DFT results

Experimentally, MnPdGe (P-62m) has a volume of 15.17 Å³/atom (diffraction). r2SCAN meta-GGA predicts that hexagonal MnPdGe (P-62m) has a volume per atom of 15.0 Å³/atom. r2SCAN+rVV10 predicts that tetragonal Na4Au2Se (I4/mmm) has a volume per atom of 22.8 Å³/atom. r2SCAN+U+rVV10 predicts that KNi4O8 (R-3m) has a volume per atom of 13.3 Å³/atom. r2SCAN+rVV10 predicts that triclinic BiAs3O6 (P-1) has a volume per atom of 15.3 Å³/atom.